evGW0 predicts that delafossite AgInO2 (structure from r2SCAN relaxation) has a calculated band gap of 2.05 eV. As measured, AgInO2 (R-3m) has a band gap of 2.05 eV (3-layer polytype, powder, diffuse reflectance).
PBE predicts that hexagonal Mn5Si3 [No. 193] has a ΔH_f of -0.33 eV per atom. As measured, it has a formation enthalpy of -231 kJ/mol (298 K).